Simulation summary

Rb2NaCeBr6 in P2_1/c / r2SCAN+U / magnetisation: 0.032 T
Li2MnCr2Ti2(PO4)6 in P-1 / r2SCAN+U / magnetisation: 0.026 T
La5Sc5Si6 in Amm2 / r2SCAN meta-GGA / magnetisation: 0.15 T / spin polarisation at Fermi level: 24 %
CaNpTcO6 in P-31c / r2SCAN meta-GGA / magnetisation: 0.37 T
Nb5Mo4Co in P4/mmm / r2SCAN meta-GGA / magnetisation: 0.11 T / spin polarisation at Fermi level: 17 %
Gd2RuAl3 in P63/mmc / r2SCAN meta-GGA / magnetisation: 1.47 T / spin polarisation at Fermi level: 11 %
Fe2RhPt5 in Pbam / r2SCAN meta-GGA / magnetisation: 0.97 T / spin polarisation at Fermi level: 3 %
V5Cr in Cmmm / r2SCAN meta-GGA / magnetisation: 0.14 T / spin polarisation at Fermi level: -8 %
Ni5AlSi in P4/mmm / r2SCAN meta-GGA / magnetisation: 0.045 T / spin polarisation at Fermi level: -48 %
Heusler Co2FeSn in Fm-3m / r2SCAN meta-GGA / magnetisation: 1.32 T / spin polarisation at Fermi level: 100 %; vs experimental value: Co2FeSn (Fm-3m): saturation moment per atom 1.295 μB (film, 5 K, magnetometry)
Sr2PtRuO6 in C2/m / r2SCAN meta-GGA / magnetisation: 0.17 T / spin polarisation at Fermi level: 99 %
PaHI2 in R3m / r2SCAN+rVV10 / magnetisation: 0.21 T / spin polarisation at Fermi level: 100 %
Y2Fe7 in R-3m / r2SCAN meta-GGA / magnetisation: 1.32 T / spin polarisation at Fermi level: -47 %
Cr2AgAu9 in P4/mmm / r2SCAN meta-GGA / magnetisation: 0.51 T / spin polarisation at Fermi level: -24 %
VW2Se2S4 in P3m1 / r2SCAN+rVV10 / magnetisation: 0.067 T
Ti2CrNi in P4/mmm / r2SCAN meta-GGA / magnetisation: 0.13 T / spin polarisation at Fermi level: -52 %